{"compound": "LiSbS2", "space_group": "#15", "method": "MACE-MPA-0 (machine-learned potential)", "formation energy [eV per atom]": -0.68}
{"compound": "AgHgBiS3", "space_group": "#9", "method": "PET-OMAD-S (machine-learned potential)", "formation energy [eV per atom]": -0.22}
{"compound": "TlVC2", "space_group": "#160", "method": "PET-OMat-S (machine-learned potential)", "formation energy [eV per atom]": 0.98}
{"compound": "Zn8S5Se3", "space_group": "P3m1", "method": "PBEsol", "formation energy [eV per atom]": -0.75}
{"compound": "GaAlAsSb", "space_group": "#25", "method": "MACE-MPA-0 (machine-learned potential)", "formation energy [eV per atom]": -0.27}
{"compound": "GaAlO3", "space_group": "#148", "system": "R-3 order with 62% unlike pairs", "method": "SevenNet-0 (machine-learned potential)", "formation energy [eV per atom]": -2.43}
{"compound": "orthorhombic perovskite zinc metagermanate", "method": "SevenNet-0 (machine-learned potential)", "formation energy [eV per atom]": -1.49}
{"compound": "Ta2O5", "space_group": "Pbam", "experiment": "Ta2O5 (phase not stated): formation enthalpy -2090 kJ/mol (298 K)", "method": "r2SCAN", "remark": "doubtful: it includes the strain energy of another functional's geometry", "formation energy [eV per atom]": -3.00}
{"compound": "L11 NiCu", "method": "PBE", "formation energy [eV per atom]": 0.01}
{"compound": "GeBiSbS4", "space_group": "#119", "method": "PET-OMAD-S (machine-learned potential)", "formation energy [eV per atom]": -0.23}
{"compound": "B6N5P", "space_group": "#8", "method": "PET-OMAD-S (machine-learned potential)", "remark": "doubtful: it includes the strain energy of another functional's geometry", "formation energy [eV per atom]": -0.92}
{"compound": "Ga3Al2As4P", "space_group": "R3m", "method": "PBE", "formation energy [eV per atom]": -0.42}
{"compound": "WVS2Se2", "space_group": "P-3m1", "method": "PBE+D3(BJ)", "formation energy [eV per atom]": -0.79}
{"compound": "InGaP2", "space_group": "#156", "method": "BLYP+D3", "formation energy [eV per atom]": -0.38}
{"compound": "Ge4SSe2Te", "space_group": "#6", "method": "LDA", "remark": "doubtful: it includes the strain energy of another functional's geometry", "formation energy [eV per atom]": -0.22}
{"compound": "TiHfCN", "space_group": "#119", "method": "LDA", "remark": "doubtful: it includes the strain energy of another functional's geometry", "formation energy [eV per atom]": -1.57}
{"compound": "rutile GeO2", "space_group": "P42/mnm", "experiment": "formation enthalpy -580.1 kJ/mol (298.15 K)", "method": "PBEsol", "formation energy [eV per atom]": -1.65}
{"compound": "Ca3LaGe8", "space_group": "#115", "method": "PW91", "remark": "doubtful: it includes the strain energy of another functional's geometry", "formation energy [eV per atom]": -0.47}
{"compound": "Ti3NiSi4", "space_group": "#6", "method": "AM05", "formation energy [eV per atom]": -0.67}
{"compound": "NbPtSe2Te2", "space_group": "#6", "method": "PBE+D3(BJ)", "formation energy [eV per atom]": -0.41}
{"compound": "Dy2NiGa12", "space_group": "#125", "method": "PBE", "formation energy [eV per atom]": -0.36}
{"compound": "PbSiC2", "space_group": "#156", "method": "PBE", "formation energy [eV per atom]": 0.84}
{"compound": "HfMoCN", "space_group": "#156", "method": "PBE", "remark": "doubtful: it includes the strain energy of another functional's geometry", "formation energy [eV per atom]": -0.68}
{"compound": "Sr2CaTeO6", "space_group": "C2/m", "method": "PBE", "remark": "doubtful: it includes the strain energy of another functional's geometry", "formation energy [eV per atom]": -2.38}
{"compound": "BaAl2NbO6", "space_group": "R32", "method": "PBEsol", "formation energy [eV per atom]": -2.61}
{"compound": "Ti3Nb3Al2C4", "space_group": "P3m1", "method": "LDA", "remark": "doubtful: it includes the strain energy of another functional's geometry", "formation energy [eV per atom]": -0.76}
{"compound": "MgCdSe2", "space_group": "P63mc", "method": "PET-MAD-S 1.6 (machine-learned potential)", "formation energy [eV per atom]": -1.12}
{"compound": "Hg2MgZn3Se6", "space_group": "#9", "method": "PET-MAD-S 1.6 (machine-learned potential)", "formation energy [eV per atom]": -0.76}
{"compound": "WSbS3", "space_group": "#156", "method": "PBE", "remark": "doubtful: it includes the strain energy of another functional's geometry", "formation energy [eV per atom]": 0.01}
{"compound": "W6C5", "space_group": "#12", "method": "LAK", "remark": "doubtful: it includes the strain energy of another functional's geometry", "formation energy [eV per atom]": 0.19}
{"compound": "In4S3Se3", "space_group": "#10", "method": "r2SCAN+rVV10", "formation energy [eV per atom]": -0.72}
{"compound": "NbTiWSi6", "space_group": "#3", "method": "PET-OMAD-S (machine-learned potential)", "formation energy [eV per atom]": -0.58}